Simulation summary

| Formula | Space group | Case | Functional | Remark | Result | experiment |
|---|---|---|---|---|---|---|
| ZrTi2Ge | P42/n | (110) surface | r²SCAN+rVV10 | - | surface energy 1.9 J/m2 | - |
| Ga2 Sn1 Te4 | No. 82 | - | HSE06 with spin-orbit coupling where it matters, averaged at 300 K, over all directions | - | average hole effective mass (HSE06) 0.45 m_e | - |
| Ga1 In1 O4 Zn1 | No. 12 | - | DFT (r2SCAN) | - | net magnetic moment μ 0.0 Bohr magnetons per atom | - |
| Ba1 Mg8 Zn4 | No. 139 | - | DFT (r2SCAN) | - | volume per atom 21 Å^3/atom | - |
| ZrSnTe4 | Cmc21 | neutral Zr vacancy | DFT (r2SCAN) | - | net moment change per monovacancy (ΔM<sub>vac</sub>) 0.00 μB | - |
| Hf5 Sb3 | No. 62 | - | DFT (PBEsol) | - | net magnetic moment μ 0.0 Bohr magnetons per atom | - |
| CdIn2GeN4 | Pmn21 | - | DFT (r2SCAN) | - | computed E<sub>gap</sub> 0.7 eV | - |
| N1 Pt1 Ti3 | No. 167 | (01-12) facet, slab: large | DFT (r2SCAN) | - | r2SCAN-calculated fluorine adsorption energy ΔE_F -2.632 eV | - |
| F4 La2 S1 | No. 166 | - | an estimate of Ce³⁺'s light (r²SCAN+U ΔSCF and a learned potential's force constants) | - | Ce(III) luminescence Stokes shift (est.) 0.51 eV; est. emission FWHM per band (Ce³⁺ doublet, 300 K) 276 meV | - |
| Hf4 Sb1 Sc2 Sn1 | No. 38 | - | DFT (r2SCAN) | - | formation enthalpy -0.5 eV/atom | - |
| Al3 O5 Y12 | No. 230 | - | DFT (r2SCAN) | the magnetic order is undecided | largest atom-resolved magnetic moment 0.04 μB; magnetisation μ<sub>0M</sub> 0.06 T; abs((N_↑ − N_↓)/(N_↑ + N_↓)) at E<sub>F</sub> 26 % | - |
| As2 Fe1 Sc6 | No. 189 | - | DFT (PBEsol) | - | formation enthalpy -0.8 eV/atom | - |
| HfVN2 | P63/mmc | neutral N vacancy, N-rich | DFT (r2SCAN) | - | energy of formation 2.7 eV | - |
| Sc3Cu4Ge4 | Immm | (121) surface | DFT (r2SCAN) | on (121), next to Cu and Sc | CH<sub>4</sub> dissociated-state energy with the fragments next to each other (r2SCAN meta-GGA) 0.09 eV | - |
| Pb2Bi2Te5 | P-3m1 | - | hybrid DFT (HSE06) | - | computed smallest valence-to-conduction band separation at the same k-point 1.02 eV; computed E<sub>g</sub> (with SOC) 0.00 eV | - |
| Mg2 P2 Se6 | No. 148 | - | hybrid DFT (HSE06) | - | computed smallest valence-to-conduction band separation at the same k-point 3.01 eV | - |
| Ca6 Mn1 O8 | No. 225 | - | DFT (r2SCAN) | - | bulk modulus B<sub>0</sub> 117 GPa | - |
| Sn1 Zr3 | No. 82 | - | DFT (r2SCAN) | - | volume per atom 24 Å^3/atom | Sn1 Zr3 (Pm-3n): volume 22.31 Å³/atom (diffraction) |
| Ca2 Rh3 Si5 | No. 72 | - | DFT (r2SCAN) | - | volume per atom 16 Å^3/atom | - |
| Ge3 Ru2 | No. 116 | - | the study of doping limits (r²SCAN, against HSE06's band edges) | - | n-type doping limit (E<sub>CBM</sub> − E<sub>F</sub>) 0.22 eV; p-type doping limit above the VBM -0.39 eV | - |
| Al1 In1 Nb6 | No. 200 | (2 2 1) facet | DFT (r2SCAN) | - | surface energy 2.1 J/m2 | - |
| Ba1 O13 Ti6 | No. 2 | - | evGW0 | - | computed E<sub>gap</sub> 4.9 eV | - |
| Al1 In1 O3 | No. 12 | - | hybrid DFT (HSE06) | - | static k value 9 | - |
| Al1 Co3 Si5 | No. 44 | - | DFT (r2SCAN) | - | volume per atom 13 Å^3/atom | - |
| In2 S1 Sn1 | No. 122 | - | r²SCAN+rVV10 | - | modulus of rigidity (G) 17 GPa; Young's modulus 46 GPa | - |
| Co3 Ga2 | No. 123 | (1 1 0) facet | DFT (r2SCAN) | - | surface energy 1.6 J/m2 | - |
| H1 Rb3 Se2 | No. 14 | - | derived from HSE06, and from the study of self-trapping (r²SCAN+rVV10, with the carrier's self-interaction removed), with any spin-orbit correction | - | computed energy gap, corrected for any spin-orbit coupling, minus the depth of the self-trapped hole (STH) state measured from the VBM 1.51 eV | - |
| Cd2 Hg1 Mg1 Te4 | No. 121 | (1 0 1) facet | r²SCAN+rVV10 | - | surface energy 0.5 J/m2 | - |
| Ba1 N2 Si1 | No. 64 | gap: HSE06, wavelength: 589, thickness: 500 | r²SCAN with independent particles and HSE06's gap, at long wavelengths | - | static refractive index in the independent-particle approximation 2.16; independent-particle birefringence Δn in the long-wavelength limit 0.024 | - |
| Ga1 Mn1 Ni3 | No. 71 | - | DFT (r2SCAN) | - | modulus of rigidity (G) 75 GPa; Young's modulus 197 GPa | - |
| Hf1 O4 Zr1 | No. 14 | interstitial Cu | DFT (r2SCAN) | may include the filling of a band | E<sub>bind</sub> (single Cu interstitial) -4.10 eV | - |
| Hg1 K2 O2 | No. 139 | - | optB86b-vdW | - | formation enthalpy -1.2 eV/atom | - |